First-principles data

Calculations on aluminium chloride (AlCl₃) (space group R3̄c) with PET-OMAD-S (machine-learned potential) yield a single-crystal elastic constant C44 of 41.30 GPa, a Poisson's ratio (Voigt–Reuss–Hill average) of 0.178, a longitudinal wave velocity of the polycrystalline aggregate of 5.587 km s⁻¹, a polycrystalline shear wave velocity of 3.495 km s⁻¹ and a θD from the mean sound velocity of 422.2 K.
Calculations on TaCo₂Al intermetallic (space group P4/mmm) with SevenNet-0 (machine-learned potential) yield a single-crystal elastic constant C44 of 40.37 GPa, a Poisson's ratio (Voigt–Reuss–Hill average) of 0.407, a longitudinal wave velocity of the polycrystalline aggregate of 4.761 km s⁻¹, a polycrystalline shear wave velocity of 1.883 km s⁻¹ and a θD from the mean sound velocity of 270.1 K.
With PET-OMat-S (machine-learned potential), we obtain for the cadmium indium aluminum oxide CdInAlO₄ (space group R3m) a single-crystal elastic constant C44 of 34.49 GPa, a Poisson's ratio (Voigt–Reuss–Hill average) of 0.364, a longitudinal wave velocity of the polycrystalline aggregate of 5.841 km s⁻¹, a polycrystalline shear wave velocity of 2.700 km s⁻¹ and a θD from the mean sound velocity of 388.1 K.
With DFT (PBE), we obtain for CsCl-type cobalt aluminide a single-crystal elastic constant C44 of 141.2 GPa, a Poisson's ratio (Voigt–Reuss–Hill average) of 0.247, a longitudinal wave velocity of the polycrystalline aggregate of 7.281 km s⁻¹, a polycrystalline shear wave velocity of 4.220 km s⁻¹ and a θD from the mean sound velocity of 616.3 K. As measured, it has a Debye temperature of 630 K (calorimetric, adiabatic low-temperature calorimetry).
With PET-OMAD-S (machine-learned potential), we obtain for rhombohedral Al4C3 (space group R-3m) (at 10 GPa) a single-crystal elastic constant C44 of 108.1 GPa, a Poisson's ratio (Voigt–Reuss–Hill average) of 0.263, a longitudinal wave velocity of the polycrystalline aggregate of 10.52 km s⁻¹, a polycrystalline shear wave velocity of 5.964 km s⁻¹ and a θD from the mean sound velocity of 891.5 K.
With DFT (PBEsol), we obtain for VZn₃ intermetallic (space group Pm3̄m) (8 GPa) a single-crystal elastic constant C44 of 117.7 GPa, a Poisson's ratio (Voigt–Reuss–Hill average) of 0.281, a longitudinal wave velocity of the polycrystalline aggregate of 5.982 km s⁻¹, a polycrystalline shear wave velocity of 3.302 km s⁻¹ and a θD from the mean sound velocity of 470.0 K.
With EAM (force field), we obtain for PtAlCu2 (space group I-4m2) a single-crystal elastic constant C44 of 60.89 GPa, a Poisson's ratio (Voigt–Reuss–Hill average) of 0.370, a longitudinal wave velocity of the polycrystalline aggregate of 3.999 km s⁻¹, a polycrystalline shear wave velocity of 1.816 km s⁻¹ and a θD from the mean sound velocity of 258.3 K.
With PET-OMAD-S (machine-learned potential), we obtain for InBNSb (space group R3m) a single-crystal elastic constant C44 of 26.33 GPa, a Poisson's ratio (Voigt–Reuss–Hill average) of 0.304, a longitudinal wave velocity of the polycrystalline aggregate of 4.896 km s⁻¹, a polycrystalline shear wave velocity of 2.596 km s⁻¹ and a θD from the mean sound velocity of 335.9 K.